Computed values

1. AlCu4Ni2Pt (space group R-3m, no. 166): GGA-PBEsol volume 11.9 Å³ per atom
2. ZrSiO4 (zirconium orthosilicate) (space group Cmmm, no. 65), at 6 GPa: rigid-ion Morse (force field) volume 10.3 Å³ per atom [experimental value: ZrSiO4 (I41/amd) at ambient pressure: volume = 10.90 Å³/atom (diffraction)]